Compound  Space group  System  Functional  Remark  Result  experiment
wurtzite GaSb (10-10) surface  P6_3mc, #186  d_slab = 7.5 Å  DFT (PBEsol)  -  electron affinity 4.07 eV  GaSb (cubic, F-43m): electron affinity 4.06 eV (300 K)
PdSe  P4_2/m, #84  substitutional Cu impurity at the Pd site (Cu_Pd) (site 3 of 3), 1 of 16 replaced  DFT (PBE)  -  cell length a 6.822 angstrom; lattice parameter c 7.027 angstrom; average distance from the dopant site to its 4 nearest neighbors 2.460 angstrom; volume change per atom -0.237 %  -
AgCuIn4  I422, #97  -  MACE-MPA-0 (machine-learned potential)  -  K0 54 GPa  -
ordered InAs0.75P0.25  P-43m, #215  substitutional Si impurity at the As site (Si_As), 1 of 12 replaced  PET-OMAD-S (machine-learned potential)  -  substitution energy E_sub 1.30 eV  -
Rb2IrF6  P-3m1, #164  neutral F vacancy (V_F), calculated in a cell of 27 atoms  DFT (PBE)  -  net μ_spin per cell 2 μ_B; largest on-site spin moment 0.406 μ_B  -
B4P3N  P-43m, #215  -  DFT (PBE)  -  birefringence Δn (ne − no) 0.000  -
CsCrAs2Te7  C2  -  SCAN  doubtful: it includes the strain energy of another functional's geometry  formation energy per atom -0.23 eV atom⁻¹  -
Te  Pm-3m, #221  -  PBE+D3(BJ)  -  νH 0.416; longitudinal wave speed cL in a polycrystal 3.239 km/s; shear sound speed (polycrystalline) 1.228 km/s; Debye temperature from elastic constants 131.9 K  Te (P3121): longitudinal speed of sound 2610 m/s, Debye temperature 153 K (low-temperature value); Te (P3221): transverse speed of sound 1.41 km/s (polycrystal, 98% dense, ultrasonic pulse-echo); Te (hexagonal, P3121): Poisson's ratio 0.33
YNbO4 (100) surface  P2_1, #4  d_slab = 15.6 Å  r2SCAN meta-GGA  -  electron affinity 3.94 eV  -
Ga2AlSb3 (100) surface  Imm2, #44  d_slab = 6.5 Å  rVV10  doubtful: the gap is so narrow that the bands may be crossed or inverted  theoretical lowest direct band-gap energy E_dir 0.517 eV  -
Sn3PbF8  Pm-3m, #221  -  PET-MAD-S 1.6 (machine-learned potential)  -  G_VRH 21.78 GPa; isotropic Young's modulus in the Voigt–Reuss–Hill (VRH) scheme 59.82 GPa; highest zone-center phonon frequency of the computed cell 327.9 cm-1; νH 0.373; longitudinal wave speed cL in a polycrystal 4.250 km/s; shear sound speed (polycrystalline) 1.911 km/s  -
TiMoC (100) surface  I-4m2, #119  d_slab = 6.3 Å  SevenNet-0 (machine-learned potential)  -  surface energy γ 2.09 J m-2  -
Pb5SnO6  Pm  sheet, 1 layer  PBE0@PBE  doubtful  ionization potential 5.26 eV  -
HfO2  Pca2_1, #29  neutral O vacancy (V_O) (4-fold site), 24-atom supercell, O-rich conditions  DFT (PBEsol)  doubtful  formation enthalpy 6.38 eV  -
BaPt5  P6/mmm, #191  substitutional Zn impurity at the Pt site (Zn_Pt) (6-fold site), 10% Zn doping  vdW-DF  doubtful: the average over energy may be far from the value at the Fermi level itself, and can even change the other way  average DOS within approximately ±0.4 eV of the Fermi level 0.652 states/eV per atom  -
BiScInSbTe6  -  2D sheet  r2SCAN meta-GGA  doubtful: it includes the strain energy of another functional's geometry  formation energy per atom -0.53 eV atom⁻¹  -
TiVSi4  F222, #22  -  DFT (PBEsol)  -  average DOS within approximately ±0.2 eV of the Fermi level 0.337 states/eV per atom  -
TiNbCN  R3m, #160  -  DFT (PBE)  -  average DOS within approximately ±0.2 eV of the Fermi level 0.353 states/eV per atom  -
InSbTe3  R3m, #160  -  PBE+D3(BJ)  -  volume 30.8 Å^3/atom  -
HfZrO4  P21/c  (010) surface, 4.8 Å film  DFT-LDA  doubtful: it includes the strain energy of another functional's geometry  surface energy γ 1.52 J m-2  -
CdSe (11-20) surface  P6_3/mmc, #194  d_slab = 8.1 Å  DFT (PBEsol)  -  electron affinity 5.16 eV  CdSe (hexagonal, P63mc): electron affinity 4.95 eV
Ag12Sn3Sb  Pmm2  neutral Sn-on-Ag antisite (site 5 of 8), 32-atom cell, from the pure elements  r2SCAN meta-GGA  -  formation enthalpy 0.86 eV  -
GeSb2Te4  -  neutral Te vacancy (next to 6 Sb) in a sheet, 28-atom cell, from the pure elements  optB86b-vdW  doubtful: it includes the strain energy of another functional's geometry  formation enthalpy 1.59 eV  -
Sn2PbGeSe4  -  2D sheet  SCAN  doubtful: it includes the strain energy of another functional's geometry  formation energy per atom -0.30 eV atom⁻¹  -
ordered Sn0.5Ge0.5O2  Cmmm, #65  -  DFT (PBEsol)  -  cell length a 6.451 angstrom; lattice parameter b 6.560 angstrom; lattice parameter c 3.056 angstrom; crystal density 6.558 g/cc; average nearest-neighbour interatomic distance 1.929 angstrom; mean separation ⟨d⟩ between germanium and its 6 closest neighbors 1.924 angstrom  -
CdMgZn2O4  Pm, #6  -  DFT (PBE)  doubtful: it includes the strain energy of another functional's geometry  formation energy per atom -1.59 eV atom⁻¹  -
AgIn (11-20) surface  P-6m2, #187  d_slab = 8.1 Å  DFT (PBE)  -  theoretical E_gap 0.00 eV  -
HfZrCN  R3m, #160  neutral Hf vacancy (V_Hf), calculated in a cell of 28 atoms  DFT (PBEsol)  -  average outward breathing displacement of the defect's nearest neighbours 0.130 angstrom; largest atomic shift in the host crystal 0.149 angstrom  -
ordered PbS0.25Se0.75 (110) surface  P4/mmm, #123  d_slab = 6.0 Å  DFT (PBEsol)  -  theoretical lowest direct band-gap energy E_dir 1.234 eV  -
Li4La2TlIn  R-3m, #166  substitutional Zn impurity at the Tl site (Zn_Tl), 1 of 4 replaced  DFT (PBE)  -  average DOS within approximately ±0.4 eV of the Fermi level 0.460 states/eV per atom  -
BiGaTa2Se8  P2, #3  2D sheet, 1 monolayer  DFT (PBE)  -  ionization potential 5.63 eV  -
LuGa3  Pm-3m  neutral Ga-on-Lu antisite, 32-atom cell  r2SCAN meta-GGA  -  average DOS within approximately ±0.4 eV of the Fermi level 0.332 states/eV per atom  -